[r2SCAN+rVV10] anti-Ruddlesden-Popper Ca4Sb2O: calculated smallest direct band-gap energy E_g,dir = 1.51 eV
[DFT (r2SCAN)] Ruddlesden–Popper Ba3Zr2O7, (001) face: E_ad of NH3 on a metal(loid) cation = -0.56 eV
[RPBE] Co4Pt5 [I4/mmm], (301) surface (remark: on (301), O next to Co, H to Pt): dissociative adsorption barrier of gas-phase H2O (RPBE) = 0.60 eV, ΔE‡(H2O* dissociation, RPBE) = 0.85 eV, E_TS for H2O dissociation in RPBE = 0.596 eV, DFT-RPBE energy of side-by-side H2O dissociation products = -0.47 eV
[r2SCANh] ZnTi4N3 [P63/mmc]: density ρ = 5.57 g cm⁻³, decomposition energy (negative if stable) = 25 meV atom⁻¹
[DD-r2SCANH with spin-orbit coupling] Na2Pd3O4 [Immm]: calculated band gap E_g = 1.75 eV
[DFT (r2SCAN)] Mg16TiAl12 [#217], (110) face: surface energy γ = 0.69 J/m²
[r2SCAN+rVV10] LiGe2Te3 [Pnma], (201) surface (remark: perhaps lowered by a distortion): surface energy γ = 0.34 J/m²
[DFT (r2SCAN)] cubic Laves phase PuPt2 (remark: the magnetic order is undecided): magnetic moment per atom = 1.74 μB/atom
[DFT (r2SCAN)] Sc3Zr5N8 [R-3m], neutral N vacancy: change in total cell magnetization due to one vacancy = 0.00 Bohr magnetons
[DFT-PBEsol] Ti7SiN8 [#225]: density ρ = 5.41 g cm⁻³, decomposition energy (negative if stable) = 144 meV atom⁻¹, N(E_F) = 0.49 per eV per atom
[the study of doping limits (r2SCAN+rVV10, against HSE06's band edges)] In2Te5O13 [#2]: depth of the n-type pinning level below the bottom of the conduction band = 1.47 eV, p-type dopability limit above the valence band edge = 1.46 eV
[DFT (r2SCAN)] NaYIrO4 [Amm2]: average volume per atom = 11.6 Å³/atom
[DFT (r2SCAN)] Mg2Pt5Ge [#55]: density ρ = 15.15 g cm⁻³, decomposition energy (negative if stable) = -77 meV atom⁻¹, cohesive energy = 5.20 eV atom⁻¹, N(E_F) = 0.12 per eV per atom
[DFT (r2SCAN)] AgCdVO4 [#62], (121) face: IP = 6.42 eV
[r2SCAN+rVV10] spinel Lu2CdSe4: density ρ = 6.80 g cm⁻³, decomposition energy (negative if stable) = -5 meV atom⁻¹, cohesive energy = 4.75 eV atom⁻¹ [observed: density 6.76 g/cm³ (spinel, X-ray density)]
[DFT (r2SCAN)] Ti(CO3)2 [#14]: electronic contribution to the dielectric constant from r2SCAN = 4.18
[DFT (r2SCAN)] K2AgNbS4 [#70]: E_form = -1.19 eV atom⁻¹
[DFT (r2SCAN)] Sc2(CN2)3 [#167]: E_form = -0.86 eV atom⁻¹
[r2SCAN+rVV10] Al2S3 [P-3m1]: magnetic moment per atom = 0.00 μB/atom
[DFT (r2SCAN)] IrIn [#12]: E_form = -0.13 eV atom⁻¹
[DFT (r2SCAN)] Ca3AuSn3 [C2/m], (10-1) surface: electron work function = 3.23 eV
[HSEsol] Rb2NaCeF6 [Fm-3m] (remark: the magnetic order is undecided): magnetic moment per atom = 0.10 μB/atom
[RPBE] magnesioferrite (MgFe2O4), (100) face, slab: large: ΔE_ads(NH3) at the RPBE level = -0.60 eV
[DFT (r2SCAN)] Sr4Ir6O19 [#197]: average volume per atom = 13.8 Å³/atom
[DFT (r2SCAN)] Y2NiIn8 [P4/mmm]: magnetic moment per atom = 0.00 μB/atom
[r2SCAN+U+rVV10] rhombohedral CrCl3: calculated band gap E_g = 2.63 eV [observed: optical gap 1.76 eV (single crystal, low-temperature absorbance)]
[hybrid DFT (HSE06)] ZnVB4C16N16 [#164]: calculated band gap E_g = 3.16 eV
[DFT (r2SCAN)] SrCeO3 [#148]: average volume per atom = 16.8 Å³/atom
[DFT (r2SCAN)] Y3AgN [#221], (110) face: surface energy γ = 1.13 J/m²
[DFT (r2SCAN)] BaInAs [#62]: modulus of rigidity (G) = 23 GPa, elastic modulus (E) = 58 GPa
[DFT (r2SCAN)] Zn4Si2O7(OH)2·H2O [Imm2], (310) surface (remark: perhaps lowered by a distortion): surface energy γ = 0.73 J/m²
[DFT (r2SCAN)] Y5Ga3 [#193], (21-32) face: surface energy γ = 1.17 J/m²